Calculated properties

formula; space group; case; theory; remark; result; experiment
MoLaRa2O6; No. 225; -1.5% biaxial strain in the (001) plane; LDA; -; computed band gap 0.00 eV; -
CsPdBr3; C2/m; +1.5% biaxial strain in the (100) plane; PBEsol; doubtful; "orientationally averaged electronic relative permittivity ε_r,∞ 3.939; directionally averaged long-wavelength refractive index 1.985"; -
LiNb3O8; Cm; at 2 GPa; r2SCAN; -; atomic volume 13.1 Å3/atom; LiNb3O8 (P21/c) at ambient pressure: volume = 11.40 Å³/atom (diffraction)
In3Ga2AsBi4; No. 44; on the lattice of In3Ga2AsSb4; PBEsol; -; computed band gap 0.00 eV; -
Sr2Ca2SbBiO; I4mm; -; r2SCAN; doubtful: two programs disagree under PBEsol; "orientationally averaged electronic relative permittivity ε_r,∞ 7.804; directionally averaged long-wavelength refractive index 2.794"; -
Nb2GaC MAX phase; P63/mmc; -1.5% biaxial strain in the (0001) plane; LDA; -; average DOS within approximately ±0.2 eV of the Fermi level 0.424 states/eV per atom; -
SnCu2Ca; No. 166; on the lattice of CaPd2Sn; HSE06; -; computed band gap 0.00 eV; -
Al3Co4Ge; No. 123; -3% biaxial strain in the (001) plane; HISS; doubtful: the cells may be in different spin or electronic states, so their differences needn't come from the stated change; total magnetic moment per atom 0.22 μB per atom; -
V3Mo; Cmcm; -; r2SCAN; -; average DOS within approximately ±0.2 eV of the Fermi level 1.293 states/eV per atom; -
GaAlS5; No. 82; -; PBEsol; -; enthalpy of formation -0.53 eV atom⁻¹; -
Bi2SSe2; No. 58; -; PBEsol; -; "lattice parameter a 5.843 Å; b-axis lattice constant 12.58 Å; lattice constant c 4.025 Å; calculated density 6.825 g/cm3; mean NN distance 2.843 Å"; -
Ti2Ta2GeSi; No. 99; -; HSE06; -; average DOS within approximately ±0.2 eV of the Fermi level 0.393 states/eV per atom; -
B1 cesium iodide; -; -; HSE06; -; computed band gap 4.98 eV; CsI (phase not stated): band gap = 6.2 eV (Tl-activated, approximate)
HgCs2Br3Cl; No. 8; -; r2SCAN; doubtful: two programs disagree under PBEsol; directional harmonic mean hole mass ⟨1/m_h*⟩⁻¹ 2.588 m0; -
K2NaTlI4; P2/m; -; r2SCAN; -; directional harmonic mean hole mass ⟨1/m_h*⟩⁻¹ 1.336 m0; -
ZnCdSeTe; No. 156; -; B3LYP; -; computed band gap 1.24 eV; -
NaIO3; P63; -; PBEsol; -; computed band gap 3.79 eV; -
Bi2BaTe4; No. 166; -; rVV10; -; bulk modulus 33 GPa; -
Hg4Si3GeTe4; P3m1; -; rVV10; -; enthalpy of formation 0.12 eV atom⁻¹; -
ZnCd2SSe2; No. 156; -; r2SCAN+rVV10+SOC; -; enthalpy of formation -0.77 eV atom⁻¹; -
GaYF6; No. 225; -; PBEsol; -; "orientationally averaged electronic relative permittivity ε_r,∞ 2.072; directionally averaged long-wavelength refractive index 1.439; refractive index difference n_e − n_o 0.000"; -
silver metaborate; No. 122; -; WC; -; atomic volume 9.2 Å3/atom; -
W2VMo; No. 216; -; PBEsol; -; "λ_ep 0.211; mean free path of electrons at 300 K 20.23 nm"; -
AlPS2TeSe; No. 1; 1 + 1 superlattice; AFQMC; -; cohesion energy 3.485 eV atom⁻¹; -